DFT results

Ga<sub>4</sub>PAs<sub>2</sub>Sb (space group I-42m, #121), keeping the Al<sub>4</sub>PAs<sub>2</sub>Sb lattice
functional: WC
theoretical E<sub>g</sub> (direct): 0.328 eV

SrAgO<sub>2</sub> (space group P4/mmm, #123), +0.8% [001] uniaxial strain
functional: r2SCAN
remark: without LO-TO splitting
top zone-centre optical mode: 563 cm^-1

In<sub>3</sub>P<sub>2</sub> (space group P-3m1, #164)
functional: PBEsol
average volume per atom: 23.3 A^3/atom

Mn<sub>2</sub>FeGa (space group P4/mmm, #123)
functional: BEEF-vdW
remark: doubtful
minimum optical phonon frequency ω<sub>min</sub> at the Γ point (imaginary modes negative): 139.1 cm^-1

Zr<sub>4</sub>Si<sub>4</sub>SeS<sub>3</sub> (space group I4mm, #107)
functional: HSE06
remark: doubtful: it includes the strain energy of another functional's geometry
mixing energy relative to ZrSiS and ZrSiSe in the P4/nmm structure: 10.27 meV/atom

Al4As2PSb (space group I-4)
functional: PET-OMAD-S+D3(BJ) (machine-learned potential)
remark: without LO-TO splitting
top zone-centre optical mode: 404 cm^-1

Lu<sub>2</sub>InSn<sub>3</sub>O<sub>6</sub> (space group C2/m, #12), -3% isotropic strain within the (010) plane
functional: SevenNet-l3i5 (machine-learned potential)
minimum optical phonon frequency ω<sub>min</sub> at the Γ point (imaginary modes negative): 33.74 cm^-1

Mn<sub>2</sub>FeNi (space group Pmm2, #25), at 2 GPa
functional: MACE-MPA-0 (machine-learned potential)
minimum optical phonon frequency ω<sub>min</sub> at the Γ point (imaginary modes negative): 128.4 cm^-1

HfZr<sub>2</sub>N (space group C2, #5), uniaxially strained by +1% along [100], zero transverse strain
functional: MACE-MPA-0 (machine-learned potential)
remark: without LO-TO splitting
top zone-centre optical mode: 465 cm^-1

calcium ferrite-type strontium indate, -1.2% [001] uniaxial strain
functional: r2SCAN+rVV10
theoretical E<sub>g</sub> (direct): 2.682 eV
expt.: unstrained SrIn2O4 (orthorhombic, Pnma): band gap 3.8 eV (powder, UV-vis diffuse reflectance)

aluminium vanadate (AlVO<sub>4</sub>) (space group C2/m, #12)
functional: r2SCAN
remark: doubtful
hole conductivity effective mass (directional harmonic mean): 3.303 m₀

tetragonal PTO, [001]–[100] shear strain: +2.25%
functional: revTPSS
theoretical E<sub>g</sub> (direct): 2.872 eV

Ta2Nb3W (space group Cm)
functional: PBEsol
enthalpy of formation: -0.02 eV per atom

ε-iron
functional: PET-OMAD-S (machine-learned potential)
G<sub>VRH</sub>: 175.6 GPa
modulus of elasticity (Hill average): 442.4 GPa
stiffness matrix element C11: 555.7 GPa
stiffness matrix element C12: 183.9 GPa
stiffness matrix element C13: 173.1 GPa
stiffness matrix element C33: 588.4 GPa
expt.: Fe (Im-3m): shear modulus 83 GPa (298 K); Fe (bcc, Im-3m): Young's modulus 200 GPa (298 K)

MgZrCuAg (space group F-43m, #216)
functional: EAM (force field)
remark: without LO-TO splitting
top zone-centre optical mode: 288 cm^-1

Fe3Ir4Ga (space group P4/mmm)
functional: WC
net magnetization: 1.48 μB/atom

Ta<sub>4</sub>CP (space group C2/m, #12)
functional: HSE06
theoretical E<sub>g</sub>: 0.00 eV

Tl<sub>2</sub>Au<sub>2</sub>Se<sub>3</sub>S (space group Amm2, #38)
functional: revTPSS
DOS within ~0.2 eV of E<sub>F</sub>: 0.069 states/eV per atom

MgHg2Zn3S6 (space group P3m1), at 2 GPa
functional: HSE06
remark: without LO-TO splitting
top zone-centre optical mode: 400 cm^-1

CaIn<sub>2</sub>Si<sub>2</sub> (space group P-3m1, #164)
functional: HSE06
remark: doubtful: it includes the strain energy of another functional's geometry
enthalpy of formation: -0.15 eV per atom

NbAsP (space group C2/m, #12), [001]–[010] shear strain: +3.6%
functional: PBEsol
minimum optical phonon frequency ω<sub>min</sub> at the Γ point (imaginary modes negative): 139.6 cm^-1

CuSbS (space group Pmn21)
functional: TASK
theoretical E<sub>g</sub>: 0.00 eV

Ca2SrWO6 (space group C2/m)
functional: r2SCAN+D3(BJ)
electron effective mass m*: 1.13 m₀

C<sub>5</sub>H<sub>3</sub>ClN<sub>2</sub>O<sub>2</sub> (space group P1, #1)
functional: HSE06+D3(BJ)
theoretical E<sub>g</sub> (direct): 4.028 eV